{"formula": "ordered BiSeI0.5Br0.5", "sg": "Pm, #6", "case": "uniaxially strained by +0.8% along [001]", "xc": "MACE-MPA-0+D3(BJ) (machine-learned potential)", "V/N [Å³ per atom]": 33}
{"formula": "In5GaP4Sb2", "sg": "C222, #21", "case": "under uniaxial strain of +1% in the [010] direction, other dimensions fixed", "xc": "r²SCAN", "wavenumber of the lowest-lying optical phonon at the Brillouin zone centre (negative if imaginary) [cm⁻¹]": 47.28}
{"formula": "KAuICl", "sg": "R3m", "xc": "optPBE-vdW", "remark": "doubtful: it relaxed to a cell whose proportions differ from the given one's by over 8%", "directionally averaged hole effective mass (harmonic mean) [m_0]": 1.607}
{"formula": "Ti4Al3", "sg": "P6/mmm, #191", "xc": "GGA-PBEsol", "density of electronic states g(E) within roughly 0.2 eV on either side of the Fermi level [states/eV per atom]": 0.592, "VRH shear modulus G [GPa]": 97.72, "modulus of elasticity (Hill average) [GPa]": 231.6, "second-order elastic constant C11 [GPa]": 265.7, "second-order elastic constant C12 [GPa]": 45.14, "second-order elastic constant C13 [GPa]": 61.19}
{"formula": "NaLiSrSiO4", "sg": "I-4, #82", "xc": "G0W0+BSE", "lowest direct exciton binding energy [eV]": 0.774, "lowest bright exciton energy [eV]": 7.473, "refractive index n at 589 nm with electron-hole interaction": 1.700}
{"formula": "Sr2PtAl", "sg": "R3m, #160", "xc": "GGA-PBEsol", "E_f [eV per atom]": -0.6}
{"formula": "Co2Ir", "sg": "P-6m2, #187", "xc": "PET-OMat-S (machine-learned potential)", "remark": "not the ground state", "second-order elastic constant C44 [GPa]": 91.80, "Poisson's ratio ν_H in the Hill approximation": 0.258, "polycrystalline P-wave velocity [km/s]": 5.000, "aggregate shear-wave velocity V_S [km/s]": 2.854, "Debye temperature (elastic) [K]": 408.2}
{"formula": "CuInS2", "sg": "R3m, #160", "xc": "PET-OMat-S (machine-learned potential)", "average lattice thermal conductivity at 300 K [W/m-K]": 2.633, "basal-plane (⊥ c) lattice thermal conductivity at T = 300 K [W/m-K]": 3.447, "lattice thermal conductivity parallel to c (300 K) [W/m-K]": 1.005, "isotopically pure lattice thermal conductivity κ_pure at 300 K, averaged over x, y and z [W/m-K]": 2.644, "experiment": "CuInS2 (chalcopyrite, I-42d): thermal conductivity 0.037 W/(cm K)"}
{"formula": "Ca3AuAl3Ge2", "sg": "P-62m, #189", "xc": "HSE", "remark": "doubtful: it includes the strain energy of another functional's geometry", "E_f [eV per atom]": -0.6}
{"formula": "MnP-type NiSi", "sg": "Pnma", "case": "+2% uniaxial strain along [100]", "xc": "PBEsol+DMFT", "largest lasting magnetic moment of any d shell in the paramagnetic regime [Bohr magnetons]": 0.011, "largest instantaneous d-electron local moment [Bohr magnetons]": 0.974, "QP mass enhancement": 1.108}
{"formula": "TiSiO4", "sg": "Cmmm, #65", "xc": "r2SCAN+D3(BJ)", "V/N [Å³ per atom]": 9}
{"formula": "ordered Na0.25Li0.75Cl0.75Br0.25", "sg": "Pm-3m, #221", "xc": "GGA-PBEsol", "effective mass of electrons [m_0]": 0.41}
{"formula": "pyrite-type SnO2", "sg": "Pa-3", "xc": "PET-MAD-S 1.6 (machine-learned potential)", "remark": "without LO-TO splitting", "highest phonon wavenumber at q = 0 (without LO–TO splitting) [cm⁻¹]": 661, "experiment": "SnO2 (P42/mnm): highest zone-centre phonon 781 cm⁻¹ (Raman)"}
{"formula": "TaCo2As2", "sg": "P-3m1, #164", "xc": "r²SCAN", "computed band gap [eV]": 0.0}
{"formula": "HfSi", "sg": "Fm-3m, #225", "xc": "r2SCAN+SOC", "V/N [Å³ per atom]": 19, "experiment": "HfSi (Pnma): volume 16.97 Å³/atom (diffraction)"}
{"formula": "CaNiCuSi2", "sg": "I-4m2, #119", "xc": "HSE", "bulk modulus B [GPa]": 105}
{"formula": "Ti3Co4Zn", "sg": "R-3m, #166", "xc": "MACE-MPA-0 (machine-learned potential)", "E_f [eV per atom]": -0.4}
{"formula": "CsLaSeTe", "sg": "R3m, #160", "xc": "HSE", "computed band gap [eV]": 2.4}
{"formula": "Sc3InGa2N6", "sg": "Pmmm, #47", "xc": "GGA-PBEsol", "E_f [eV per atom]": -1.0}
{"formula": "L12 PdCu3", "case": "at 1.5 GPa", "xc": "PET-MAD-S 1.6 (machine-learned potential)", "wavenumber of the lowest-lying optical phonon at the Brillouin zone centre (negative if imaginary) [cm⁻¹]": 136.5}
{"formula": "rutile VO2", "sg": "P42/mnm, #136", "case": "(110) plane strained biaxially by +0.75%", "xc": "SevenNet-0 (machine-learned potential)", "V/N [Å³ per atom]": 10, "experiment": "unstrained VO2 (P42/mnm): volume 9.77 Å³/atom (diffraction)"}
{"formula": "ordered Mg0.2Cd0.8S0.2Se0.8", "sg": "Imm2, #44", "xc": "CAM-B3LYP", "computed E_g (direct) [eV]": 4.361}
{"formula": "Na4BaBi2", "sg": "R-3m, #166", "xc": "SG4", "wavenumber of the lowest-lying optical phonon at the Brillouin zone centre (negative if imaginary) [cm⁻¹]": 43.61}
{"formula": "Ca2CuB", "sg": "R3m", "xc": "mBEEF", "density of electronic states g(E) within roughly 0.2 eV on either side of the Fermi level [states/eV per atom]": 0.641}
{"formula": "Al2Cu", "sg": "C2/m, #12", "xc": "HSE", "remark": "doubtful: it includes the strain energy of another functional's geometry", "E_f [eV per atom]": -0.1, "experiment": "Al2Cu (θ, I4/mcm): formation enthalpy -40.2 kJ/mol"}
{"formula": "Ag2ZnGa", "sg": "I-4m2, #119", "xc": "GGA-PBEsol", "(ρλ)_avg over directions [10⁻¹⁶ Ω m²]": 10.50, "basal-plane ρλ [10⁻¹⁶ Ω m²]": 9.238, "Poisson's ratio ν_H in the Hill approximation": 0.393, "polycrystalline P-wave velocity [km/s]": 3.774, "aggregate shear-wave velocity V_S [km/s]": 1.586, "Debye temperature (elastic) [K]": 212.8}
{"formula": "TaWGe2", "sg": "Pm, #6", "xc": "GGA-PBEsol", "V/N [Å³ per atom]": 16}
{"formula": "InGaAl6N8", "sg": "P3m1", "xc": "GGA-PBEsol", "second-order elastic constant C13 [GPa]": 104.0, "second-order elastic constant C33 [GPa]": 351.6, "second-order elastic constant C44 [GPa]": 88.67, "Poisson's ratio ν_H in the Hill approximation": 0.270, "calculated Vickers hardness (empirical relation) [GPa]": 15.42, "polycrystalline P-wave velocity [km/s]": 8.718}
{"formula": "MgHfNi2", "sg": "Fm-3m", "xc": "SevenNet-0 (machine-learned potential)", "wavenumber of the lowest-lying optical phonon at the Brillouin zone centre (negative if imaginary) [cm⁻¹]": 118.0}
{"formula": "TlNaCu2Se2", "sg": "P-3m1, #164", "xc": "PET-OMat-S (machine-learned potential)", "remark": "without LO-TO splitting", "highest phonon wavenumber at q = 0 (without LO–TO splitting) [cm⁻¹]": 195}
{"formula": "B7NP6", "sg": "I-4m2", "xc": "LDA", "remark": "doubtful: it includes the strain energy of another functional's geometry", "E_f [eV per atom]": -0.4}
{"formula": "Lu3Ag2Al", "sg": "P-3m1, #164", "xc": "HSE", "remark": "doubtful: it includes the strain energy of another functional's geometry", "E_f [eV per atom]": -0.4}